{"compound": "TiZnF6", "space_group": "Fm-3m", "system": "pressure: 12 GPa", "method": "HSE06 hybrid DFT", "lattice parameter a [Å]": 7.537, "ρ [g/cm^3]": 3.525, "mean distance to the closest neighbouring atom [Å]": 1.842, "shortest center-to-vertex distance in the Zn coordination polyhedron [Å]": 1.941, "longest center-to-vertex distance in the Zn coordination polyhedron [Å]": 1.941, "volumetric change [%]": -9.633}
{"compound": "Zn4Ru2Y3", "space_group": "C2/m", "system": "(001) in-plane biaxial strain of +3%", "method": "r2SCAN meta-GGA", "lattice parameter a [Å]": 11.18, "b-axis lattice constant [Å]": 4.259, "c-axis lattice parameter [Å]": 8.370, "ρ [g/cm^3]": 6.746, "mean distance to the closest neighbouring atom [Å]": 2.670, "shortest center-to-vertex distance in the Y coordination polyhedron [Å]": 2.880}
{"compound": "C6F8O4", "space_group": "P-1", "system": "pressure: 3 GPa", "method": "rVV10", "lattice parameter a [Å]": 4.259, "c-axis lattice parameter [Å]": 9.233, "ρ [g/cm^3]": 2.585, "mean distance to the closest neighbouring atom [Å]": 1.317, "shortest center-to-vertex distance in the C coordination polyhedron [Å]": 1.203, "longest center-to-vertex distance in the C coordination polyhedron [Å]": 1.478}
{"compound": "CeIrAl4Si2", "space_group": "P4/mmm", "method": "DFT (PBEsol)", "lattice parameter a [Å]": 4.219, "c-axis lattice parameter [Å]": 7.883, "ρ [g/cm^3]": 5.875, "mean distance to the closest neighbouring atom [Å]": 2.524, "expt.": "a = 4.23, c = 8.01 Å (tetragonal KCu4S3 type, 30 K, neutron powder diffraction)"}
{"compound": "ZnHgSeTe", "space_group": "P3m1", "method": "r2SCAN meta-GGA", "lattice parameter a [Å]": 4.329, "c-axis lattice parameter [Å]": 14.35, "ρ [g/cm^3]": 6.739, "mean distance to the closest neighbouring atom [Å]": 2.634}
{"compound": "shandite-type Pb2Rh3S2", "system": "(0001) in-plane biaxial strain of -0.8%", "method": "r2SCAN meta-GGA", "lattice parameter a [Å]": 5.703, "c-axis lattice parameter [Å]": 14.05, "ρ [g/cm^3]": 9.907, "mean distance to the closest neighbouring atom [Å]": 2.471, "shortest center-to-vertex distance in the Rh coordination polyhedron [Å]": 2.317, "longest center-to-vertex distance in the Rh coordination polyhedron [Å]": 2.317, "expt.": "unstrained Pb2Rh3S2 (rhombohedral, R-3m): a = 5.704 Å, density = 10.08 g/cm³ (calculated from X-ray cell)"}
{"compound": "HfFeBC", "space_group": "P4/nmm", "method": "DFT (PBEsol)", "remark": "not the ground state", "lattice parameter a [Å]": 3.289, "c-axis lattice parameter [Å]": 7.616, "ρ [g/cm^3]": 10.37, "mean distance to the closest neighbouring atom [Å]": 1.839}
{"compound": "Zn3CdS4", "space_group": "P-4m2", "method": "DFT (PBEsol)", "lattice parameter a [Å]": 3.854, "c-axis lattice parameter [Å]": 11.03, "ρ [g/cm^3]": 4.426, "mean distance to the closest neighbouring atom [Å]": 2.349}